Co23B6 (space group Fm-3m)
functional: optB88-vdW//rev-vdW-DF2
remark: a lower electronic state may exist; only collinear orders in a small cell were searched
M_tot per f.u.: 27.71 μB
maximum atomic magnetic moment μ_max: 1.89 μB

rutile VO2
functional: optB88-vdW//rev-vdW-DF2
remark: has imaginary modes; open d shells are described poorly without a U; only collinear orders in a small cell were searched
M_tot per f.u.: 1 μB
maximum atomic magnetic moment μ_max: 1.00 μB

corundum V2O3 (space group R-3c)
functional: optB88-vdW//rev-vdW-DF2
remark: open d shells are described poorly without a U; only collinear orders in a small cell were searched
M_tot per f.u.: 2.25 μB
maximum atomic magnetic moment μ_max: 1.04 μB
experiment: ordered moment = 1.2 μB (for V)

PdF2 (space group Pbca)
functional: RPBE//rev-vdW-DF2
remark: open d shells are described poorly without a U; only collinear orders in a small cell were searched
M_tot per f.u.: 0.00 μB
maximum atomic magnetic moment μ_max: 1.23 μB

Co3C (space group Pnma)
functional: rev-vdW-DF2
remark: only collinear orders in a small cell were searched
M_tot per f.u.: 2.96 μB
maximum atomic magnetic moment μ_max: 1.04 μB

Ti3P (space group P42/n)
functional: r²SCAN+rVV10//rev-vdW-DF2
remark: only collinear orders in a small cell were searched
M_tot per f.u.: 0.00 μB
maximum atomic magnetic moment μ_max: 0.36 μB

rock-salt VN (space group Fm-3m)
functional: r²SCAN+rVV10//rev-vdW-DF2
remark: has imaginary modes; only collinear orders in a small cell were searched
M_tot per f.u.: 0.48 μB
maximum atomic magnetic moment μ_max: 0.45 μB

VCl4 (space group P21/c)
functional: r²SCAN+rVV10//rev-vdW-DF2
remark: open d shells are described poorly without a U; only collinear orders in a small cell were searched
M_tot per f.u.: 1 μB
maximum atomic magnetic moment μ_max: 0.96 μB

Cu4O3 (space group Fddd)
functional: RPBE//rev-vdW-DF2
remark: open d shells are described poorly without a U; only collinear orders in a small cell were searched
M_tot per f.u.: 0.00 μB
maximum atomic magnetic moment μ_max: 0.42 μB
experiment: Cu4O3 (I41/amd): ordered moment = 0.46 μB (single crystal, for Cu, single-crystal neutron diffraction)

CdI2-type VI2
functional: optB88-vdW//rev-vdW-DF2
remark: open d shells are described poorly without a U; only collinear orders in a small cell were searched
M_tot per f.u.: 0.00 μB
maximum atomic magnetic moment μ_max: 2.68 μB

Co3O4 (space group Fd-3m)
functional: r²SCAN+rVV10//rev-vdW-DF2
remark: open d shells are described poorly without a U; only collinear orders in a small cell were searched
M_tot per f.u.: 0.00 μB
maximum atomic magnetic moment μ_max: 2.52 μB
experiment: ordered moment = 3.02 μB (normal spinel, for Co)